Simulation summary

Ni2TmBSi (Cmcm) was studied in PBE, where its volume equals 13.5 Å³ per atom.
V2K2OF10 (P2/c) was studied in PBE+U, where its volume equals 16.7 Å³ per atom.
Within PBEsol, Cu2AgNi (R-3m) is found to have a volume of 12.5 Å³ per atom.
TlMn2S2 (I4/mmm) was studied in LDA, where its volume equals 16.8 Å³ per atom.
ordered Hf0.4Ti0.6N (R-3m) (-1% uniaxial strain along [0001]) was studied in PBE, where its volume equals 10.4 Å³ per atom.
ordered LuSc0.5In0.5N2 (I-4m2) was studied in MACE-MPA-0 (machine-learned potential), where its volume equals 12.6 Å³ per atom.
NiCoRu (C2/m) (-1.5% uniaxial strain along [010]) was studied in MACE-MPA-0 (machine-learned potential), where its volume equals 12.0 Å³ per atom.
NiFe3N (Pm-3m) (at 6 GPa) was studied in MACE-MPA-0 (machine-learned potential), where its volume equals 10.2 Å³ per atom.
GeSn2N4 (I-42d) (at 16 GPa) was studied in LDA, where its volume equals 11.5 Å³ per atom.
Within PET-OMAD-S (machine-learned potential), hexagonal sodium antimonide (-1.5% biaxial strain in the (0001) plane) is found to have a volume of 28.1 Å³ per atom. In experiments on unstrained Na3Sb (P63/mmc), the volume is 29.48 Å³/atom (diffraction).
Within PET-OMAD-S (machine-learned potential), Mn3Ir (P63/mmc) is found to have a volume of 11.2 Å³ per atom.
AgLa3 (P63/mmc) was studied in PBEsol, where its volume equals 28.8 Å³ per atom.
Within PBE, Ni2PdPt (I4/mmm) is found to have a volume of 13.3 Å³ per atom.
InLaSTe (R3m) was studied in PBE, where its volume equals 33.4 Å³ per atom.
Within PET-OMat-S (machine-learned potential), GeSi14C (P3m1) is found to have a volume of 19.3 Å³ per atom.
Co2Ba3O5 (Immm) was studied in PBE+U, where its volume equals 16.9 Å³ per atom.
L10 FeNi (P4/mmm) (-3% uniaxial strain along [110]) was studied in PBEsol, where its volume equals 10.7 Å³ per atom. Measurements on unstrained FeNi (P4/mmm) find a volume of 11.49 Å³/atom (diffraction).
Within PBE, willemite-II silicon nitride (I-43d) (-1% uniaxial strain along [001]) is found to have a volume of 9.7 Å³ per atom. In the lab, unstrained Si3N4 (P63/m) shows a volume of 10.39 Å³/atom (200 K, diffraction).
Within MACE-MPA-0 (machine-learned potential), CuAgSr4O8 (C2/m) (-1.5% biaxial strain in the (001) plane) is found to have a volume of 14.1 Å³ per atom.
Within PBEsol, Ti3Mo2Cu5 (P3m1) (at 10 GPa) is found to have a volume of 13.1 Å³ per atom.
Within PBEsol, Al4P2BiSb (Pmm2) is found to have a volume of 25.0 Å³ per atom.
Within PBEsol, ordered AlP0.25As0.5Sb0.25 (Pmm2) (+0.8% uniaxial strain along [100]) is found to have a volume of 23.8 Å³ per atom.
Within PBE, Pt3Ir3Ti2B2 (P4mm) (at 12 GPa) is found to have a volume of 13.9 Å³ per atom.
Within MACE-MPA-0 (machine-learned potential), NbCu2LaBa2O8 (P4/mmm) is found to have a volume of 14.1 Å³ per atom.
alpha-quartz GeO2 (P3221) was studied in MACE-MPA-0+D3(BJ) (machine-learned potential), where its volume equals 13.8 Å³ per atom. Experimentally, it has a volume of 13.54 Å³/atom (298 K, diffraction).
zinc blende mercury telluride was studied in PET-MAD-S 1.6 (machine-learned potential), where its volume equals 35.6 Å³ per atom. In the lab, it shows a volume of 34.01 Å³/atom (diffraction).
Within PET-OMAD-S (machine-learned potential), CdZnS2 (P3m1) (-1% biaxial strain in the (11-20) plane) is found to have a volume of 21.7 Å³ per atom.
ordered HgS0.5Te0.25Se0.25 (P-4m2) was studied in CHGNet 0.3.0 (machine-learned potential), where its volume equals 30.1 Å³ per atom.
Within r2SCAN, ordered In0.5Ga0.125Sc0.375N (P3m1) is found to have a volume of 14.7 Å³ per atom.
Nb3WC2N2 (Pm) was studied in r2SCAN, where its volume equals 10.9 Å³ per atom.
Within AM05, In2CO (P3m1) is found to have a volume of 16.4 Å³ per atom.
ZnTe (F-43m) (-0.75% biaxial strain in the (001) plane) was studied in bond-order (force field), where its volume equals 27.2 Å³ per atom. Experimentally, unstrained ZnTe (F-43m) has a volume of 28.08 Å³/atom (diffraction).